Simulation summary

Formula	Symmetry	Theory	Remark	Atomic volume [Å3/atom]	lab value
Zr$_5$IrGa$_2$	I4/mmm, No. 139	SevenNet-0 (machine-learned potential)	doubtful: it relaxed to a cell whose proportions differ from the given one's by over 8%	19.6	-
Pt$_3$Cu	P4/mmm, No. 123	PET-OMAD-S (machine-learned potential)	-	14.1	-
ReSeTe	P$\bar{1}$, No. 2	MACE-MPA-0+D3(BJ) (machine-learned potential)	-	22.4	-
CdSnAs$_2$	P$\bar{4}$m2, No. 115	r2SCAN+rVV10	-	28.0	-
In$_2$Te$_3$	C2/m, No. 12	HSE06+D3	-	36.2	In2Te3 (F-43m): volume 35.18 Å³/atom (diffraction)
Ag$_4$In$_2$SbAsSe$_8$	Cm, No. 8	r²SCAN	-	27.9	-
SrTeO$_4$	Pbcn, No. 60	r2SCAN+D3(BJ)-ATM	-	15.3	volume 15.40 Å³/atom (295 K, diffraction)
AgAuCu$_2$F$_{12}$	C2, No. 5	r²SCAN	-	12.0	-